Simulation summary

tetragonal IrRhGe<sub>4</sub> (I4<sub>1</sub>/amd), (110) face, 4.2 Å film / r2SCAN+SOC / DOS near E<sub>F</sub> (about ±0.2 eV): 0.449 states/eV per atom
orthorhombic Ca<sub>2</sub>Zn<sub>7</sub>In (C222), Cd dopant on a Zn site (CdZn) (site 3 of 5), 1 in 21 / DFT (PBEsol) / DOS near E<sub>F</sub> (about ±0.4 eV): 0.431 states/eV per atom
orthorhombic YInO<sub>3</sub>, Hg dopant on an In site (HgIn), 1 in 8 / r2SCAN meta-GGA / energy of substitution: 5.1 eV
K2NiF4-type Ca<sub>2</sub>SiO<sub>4</sub>, Se dopant on an O site (SeO) (next to 2 Si), 1 in 20 / HSE06 hybrid DFT / energy of substitution: 7.7 eV
tetragonal Mn₂YB₂ (No. 139), (100) facet, 5.1 Å thick layer / HSE06 hybrid DFT / DOS near E<sub>F</sub> (about ±0.2 eV): 0.370 states/eV per atom / spin polarization around the Fermi energy: -31.05 % / largest atomic spin magnetic moment: 3.765 μB
trigonal ZrPtS<sub>3</sub>Te (P3m1), neutral vacancy on the Zr sublattice (VZr), 24-atom cell / HSE06 hybrid DFT / calculated largest E<sub>g</sub> near the Fermi energy: 0.663 eV / calculated energy gap between occupied and unoccupied states: 0.000 eV
LaYRh4Si4 (P4/mmm), neutral Y vacancy, 40-atom cell, from the pure elements / r2SCAN+SOC / defect formation energy: 4.4 eV
monoclinic Hf<sub>7</sub>ZrSi<sub>2</sub>C<sub>4</sub> (Cm) / DFT-LDA / DOS near E<sub>F</sub> (about ±0.4 eV): 0.433 states/eV per atom
MgMnSe2 (P-4m2) / GW (G0W0@r2SCAN) / calculated energy band gap: 2.6 eV
C15 TiCr<sub>2</sub>, Lu dopant on a Ti site (LuTi), 1 in 8 / DFT-LDA / DOS near E<sub>F</sub> (about ±0.4 eV): 0.810 states/eV per atom
SrGe<sub>2</sub>As<sub>2</sub>, neutral vacancy on the As sublattice (VAs) in a sheet, 35-atom cell, from the pure elements / DFT (PBEsol) / defect formation energy: 2.3 eV
monoclinic LaScPd<sub>10</sub>Ge<sub>4</sub> (C2/m) / r2SCAN meta-GGA / mean Sc–neighbor distance (12 nearest neighbors): 3.171 angstrom / mean La–neighbor distance (12 nearest neighbors): 3.239 angstrom
tetragonal Pt<sub>3</sub>Cu<sub>2</sub> (P4/m) / DFT (PBEsol) / incompressibility: 238 GPa
orthorhombic VCuAu (Ama2) / OFR2 / DOS near E<sub>F</sub> (about ±0.4 eV): 0.834 states/eV per atom
hexagonal Ni<sub>6</sub>CuGe (P-6m2), neutral vacancy on the Ni sublattice (VNi) (site 1 of 2), 24-atom cell / DFT (PBEsol) / DOS near E<sub>F</sub> (about ±0.4 eV): 1.304 states/eV per atom / spin polarization around the Fermi energy: -25.31 % / total spin magnetic moment of the cell: 4.262 μB / largest atomic spin magnetic moment: 0.316 μB
Hf6NiGa2 (P-62m), Zr substituting for Hf (14-fold site), 8.33% Zr / DFT (PBEsol) (remark: doubtful: the cells may differ in a second way, such as a distortion that only some of them made, so their differences needn't come from the stated change) / DOS near E<sub>F</sub> (about ±0.4 eV): 0.928 states/eV per atom
tetragonal YAu<sub>2</sub> (I4/mmm), (001) face, 17.9 Å film / DFT (PBEsol) / surface formation energy: 1.4 J m⁻²
MgHgZn2Te4 (I-4) / r2SCAN meta-GGA / mean atomic volume: 31 Å³/atom
hexagonal Ca<sub>5</sub>Bi<sub>3</sub>O<sub>12</sub> (P-62m), neutral vacancy on the O sublattice (VO) (3-fold site), 40-atom cell / DFT (PBEsol) / DOS near E<sub>F</sub> (about ±0.4 eV): 0.130 states/eV per atom
tetragonal IrCo<sub>2</sub>Ni<sub>2</sub>Al<sub>5</sub> (P4mm), (110) face, 8.2 Å film / r2SCAN meta-GGA / ⟨d<sub>NN</sub>⟩: 2.444 angstrom / film thickness measured between the outermost atomic centers: 6.456 angstrom / separation of the closest pair of atoms: 2.373 angstrom
tetragonal Ag<sub>7</sub>Cu (I4/mmm), neutral O interstitial (O<sub>i</sub>), 32-atom cell / r2SCAN+rVV10 / DOS near E<sub>F</sub> (about ±0.4 eV): 0.262 states/eV per atom
hexagonal ZrO (P-62m), Lu substituting for Zr (6-fold site), 1 in 18 / MACE-MPA-0 (machine-learned potential) / energy of substitution: -1.7 eV
rhombohedral Na<sub>2</sub>Li<sub>2</sub>SrP<sub>2</sub> (R-3m), Ni dopant on a Li site (NiLi), 1 in 14 / HSE06 hybrid DFT / calculated energy gap between occupied and unoccupied states: 1.425 eV / total spin magnetic moment of the cell: 1 μB / largest atomic spin magnetic moment: 0.929 μB
BaSr3Pd (Pm-3m) / r2SCAN+SOC / heat of formation: -0.3 eV atom⁻¹
Mn6GeSi (Pm-3) / HSE06 hybrid DFT (remark: doubtful: the result may owe much to the strain of another method's geometry) / DOS near E<sub>F</sub> (about ±0.4 eV): 0.390 states/eV per atom / spin polarization around the Fermi energy: -25.94 % / largest atomic spin magnetic moment: 3.510 μB
orthorhombic BaCrO<sub>4</sub> (Cmcm), (001) face, 11.9 Å film / HSE06 hybrid DFT / calculated lowest direct band-gap energy E<sub>dir</sub>: 4.014 eV [experimental value: bulk BaCrO4 (Pnma): band gap 2.63 eV (powder, UV-visible diffuse reflectance)]
trigonal HfVBr<sub>6</sub> (P-31m), Se dopant on a Br site (Se<sub>Br</sub>), 1 in 18 / r2SCAN+D3(BJ) / lattice parameter a: 6.605 angstrom / unit-cell edge length c: 6.337 angstrom / average bond length at the dopant site (2 nearest neighbors): 2.471 angstrom / atomic volume change ΔΩ/Ω<sub>0</sub>: -0.774 %
orthorhombic Co<sub>3</sub>B (Pnma), (100) face, 5.1 Å film / r2SCAN+rVV10 / work function φ: 4.5 eV
Si2CGe (Pm), neutral Si vacancy (site 3 of 8), 32-atom cell, from the pure elements / MACE-MPA-0 (machine-learned potential) (remark: doubtful: it relaxed to a cell whose proportions differ from the given one's by over 8%) / defect formation energy: 0.7 eV
NbPtAu (Cmcm), (010) surface, 14.9 Å film / mBEEF / work function φ: 5.4 eV
SnTeS<sub>4</sub>, neutral vacancy on the Te sublattice (VTe) in a sheet, 36-atom cell / rev-vdW-DF2 / electron affinity: 6.3 eV
orthorhombic TaNbAs<sub>2</sub> (Imm2), neutral Ta on the Nb site (TaNb), under -2.4% of biaxial strain in the (001) plane ({001} on the underlying tetragonal axes), 36-atom cell, from the pure elements / MACE-MPA-0 (machine-learned potential) / defect formation energy: 0.4 eV